Simulation summary

WMo3Si8 (C2/m), -1.6% biaxial strain in the (001) plane by PBEsol → electronic density of states near the Fermi level (within about 0.4 eV) 0.114 states/eV per atom, strain energy per atom 11.67 meV atom⁻¹, average in-plane stress (tensile positive) -8.905 GPa
Al3Ga2PAs4 (R3m) by PBEsol → hole conductivity effective mass (directional harmonic mean) 0.185 m₀
tetragonal LiCu₂P₂ (I4/mmm), uniaxially strained by -1.2% along [001] by PBE → length of lattice vector a 3.908 angstrom, lattice parameter c 9.408 angstrom, mass per unit volume 4.530 g/cm³, mean distance to the closest neighbouring atom 2.385 angstrom, shortest Cu–neighbor distance in the first coordination shell 2.336 angstrom, maximum distance from Cu to its first-shell neighbors 2.336 angstrom; vs lab value: unstrained LiCu2P2 (I4/mmm): a = 3.887, c = 9.55 Å (diffraction)
La2Ag4ZnGa (R-3m) by r2SCAN → electronic density of states near the Fermi level (within about 0.2 eV) 0.491 states/eV per atom
monoclinic PbCd₅S₂Se₄ (Cm), uniaxially strained by -0.75% along [010] by PBEsol → strain energy per atom 0.239 meV atom⁻¹, applied uniaxial stress (σ > 0 for tension) -0.293 GPa
rhombohedral ScGeSbTe₄ (R3m), ε_biax = +2% in the (0001) plane by rVV10 → computed Eg 0.16 eV
ordered Sn₀.₅Ge₀.₅Te, isolated sheet, +1% in-plane biaxial strain by PBEsol (remark: without LO-TO splitting) → maximum zone-center phonon frequency (no LO-TO splitting) 186 1/cm
hexagonal TaZn₂ (P6₃/mmc), under biaxial strain of +2% in the (0001) plane, other dimensions fixed by PBE → mean distance to the closest neighbouring atom 2.638 angstrom, shortest Ta–neighbor distance in the first coordination shell 2.922 angstrom, maximum distance from Ta to its first-shell neighbors 3.187 angstrom
orthorhombic HfF₂I₂ (Cmmm), at a pressure of 0.5 GPa by LDA → effective mass of electrons 1.10 m₀
cubic TiO₂ (Fd3̄m) by GFN1-xTB (tight binding) → average volume per atom 21.2 A^3/atom; vs lab value: TiO2 (P42/mnm): volume = 10.41 Å³/atom (diffraction)
orthorhombic ordered Si₀.₅Ge₀.₅ (Pmma), shear strain of +1.8% between the [010] and [100] directions by PBE (remark: without LO-TO splitting) → maximum zone-center phonon frequency (no LO-TO splitting) 467 1/cm; vs lab value: Si0.5Ge0.5 (diamond-type random alloy, Fd-3m): highest zone-centre phonon = 490 cm⁻¹ (film, 300 K, Raman scattering)
hexagonal Li₆CSe (P6̄m2) by PBEsol → average volume per atom 13.4 A^3/atom
monoclinic Ca₃MgCrO₆ (C2/c) by PBE+U → length of lattice vector a 8.828 angstrom, lattice parameter b 9.225 angstrom, lattice parameter c 6.476 angstrom, cell angle beta (conventional cell) 93.30 °
trigonal Ca₂PH (P3m1) by PET-OMat-S (machine-learned potential) → bulk modulus B0 27 GPa
LiAgH2 (R-3m) by PBEsol → c13 16.78 GPa, c33 104.3 GPa, c44 11.24 GPa, Poisson's ratio (Hill) 0.290, polycrystalline longitudinal sound velocity 3.721 km s⁻¹, polycrystalline transverse sound velocity 2.024 km s⁻¹
2H beta-GaSe by PBE+D3(BJ) → average volume per atom 24.7 A^3/atom; vs lab value: volume = 24.13 Å³/atom (diffraction)
hexagonal Mo₂VWS₈ (P6̄m2) by HSEsol → max. atomic spin moment ms 0.966 Bohr magnetons
YNbO4 (P-4m2), at 12 GPa by SCAN → computed lowest direct bandgap 2.677 eV; vs lab value: YNbO4 (monoclinic fergusonite, C2/c) at ambient pressure: band gap = 4.55 eV (powder, UV-vis diffuse reflectance)
tetragonal Cu₂ZnSnS₄ (I4̄2m), uniaxial ε_[001] = -3%, ε⊥ = 0 by PBE → mean distance to the closest neighbouring atom 2.322 angstrom, shortest Zn–neighbor distance in the first coordination shell 2.351 angstrom, maximum distance from Zn to its first-shell neighbors 2.351 angstrom
rhombohedral CdGePAs (R3m) by SevenNet-l3i5 (machine-learned potential) → enthalpy of formation 0.06 eV per atom
orthorhombic Pb₃ZrTi₂O₉ (Pmm2), under biaxial strain of +1.6% in the (001) plane, other dimensions fixed by PET-OMat-S (machine-learned potential) → strain energy per atom 5.685 meV atom⁻¹, average in-plane stress (tensile positive) 3.834 GPa
cubic SrSnO₃, uniaxially strained by -2% along [001] by PBE (remark: without LO-TO splitting) → maximum zone-center phonon frequency (no LO-TO splitting) 729 1/cm
tetragonal Ge₂HfSnO₆ (P4/mmm) by HSE06@PBE → computed lowest direct bandgap 3.020 eV
BiSbSeTe₂, isolated sheet by HSEsol (remark: doubtful) → CBM depth below vacuum 4.63 eV